Calculated properties

We ran PBE on bismuth tantalum chloride (BiTaCl<sub>8</sub>) (No. 3) and found that its reciprocal of the direction-averaged inverse hole effective mass is 1.787 m0.

When CdInAlO4 (R3m) (-2% uniaxial strain along [0001]) is calculated with PBE+D3 (remark: doubtful: the differences between the cells may be largely numerical noise or rounding), the reciprocal of the direction-averaged inverse hole effective mass is 3.594 m0.

We ran r²SCAN on gallium lutetium oxide (GaLu<sub>3</sub>O<sub>6</sub>) (No. 8) (remark: doubtful) and found that its reciprocal of the direction-averaged inverse hole effective mass is 1.206 m0.

When Cd<sub>2</sub>Zn<sub>2</sub>Se<sub>3</sub>Te (No. 25) is calculated with PBE (remark: doubtful), the reciprocal of the direction-averaged inverse hole effective mass is 0.157 m0.

When Zn<sub>3</sub>SeTe<sub>2</sub> (No. 21) is calculated with PBEsol (remark: doubtful), the reciprocal of the direction-averaged inverse hole effective mass is 0.336 m0.

When rubidium tantalum oxide (RbTaO<sub>3</sub>) (No. 38) is calculated with PBE (remark: doubtful), the reciprocal of the direction-averaged inverse hole effective mass is 1.549 m0.

We ran PBE+D4 on Zn<sub>5</sub>S<sub>4</sub>Se (No. 160) (under 12 GPa) and found that its reciprocal of the direction-averaged inverse hole effective mass is 0.405 m0.

We ran PBEsol on Ba2CaAs2 (Cmc21) and found that its reciprocal of the direction-averaged inverse hole effective mass is 0.456 m0.

We ran GLLB-SC on hafnium zirconium oxide (Hf<sub>2</sub>ZrO<sub>6</sub>) (No. 139) (under 4 GPa) (remark: doubtful) and found that its reciprocal of the direction-averaged inverse hole effective mass is 0.821 m0.

When zinc-blende CdTe (F-43m) is calculated with GLLB-SC, the reciprocal of the direction-averaged inverse hole effective mass is 0.192 m0. Experiment gives it a hole mass of 0.72 mₑ (of the heavy hole).

When Pb2BiNbO6 (Pmm2) is calculated with mBJ (remark: doubtful), the reciprocal of the direction-averaged inverse hole effective mass is 1.459 m0.

When alpha-quartz SiO2 (P3221) (+2.4% biaxial strain in the (0001) plane, other dimensions held) is calculated with PBEsol+D3(BJ) (remark: doubtful), the reciprocal of the direction-averaged inverse hole effective mass is 3.468 m0.